Formula & Space group & System & measured & Functional & Remark & Result \\
\hline
crystal of CuAlS$_2$ grown at anion share 1, copper share 0.5 and a temperature of 450 °C, with beryllium doping of 10^19.58 per cm³ & - & - & - & VASP (PBEsol) & - & log₁₀ of the valence-band hole concentration in cm⁻³ 19.54; log₁₀ of the charge carried by compensating defects in e per cm³ 15.44; chemical potential excess over saturation -0.124 eV \\
hcp yttrium & P6$_3$/mmc & (0001) slab & Y (P63/mmc): work function = 3.1 eV (photoelectric measurement) & DFT (PBE) & - & WF 3.28 eV \\
BaIr$_2$B$_2$H & P4/mmm & - & - & DFT (r2SCAN) & - & crystal density 10.07 g/cm^3; formation energy with respect to competing phases 45 meV/atom; energy of cohesion 5.73 eV/atom; density of states at the Fermi energy 0.42 per eV per atom \\
SnSe doped to 10^19.03 cm⁻³ with sodium, grown at 380 °C in 10^−2 bar of hydrogen with the anion chemical potential a fraction 1 of the way from the anion-poor to the anion-rich limit, and subsequently annealed at 250 °C & - & - & - & HSE (33% exact exchange) defect energies in mass action & in holes, at the solubility limit & log₁₀ of the upper limit on doping in cm⁻³ 19.17 \\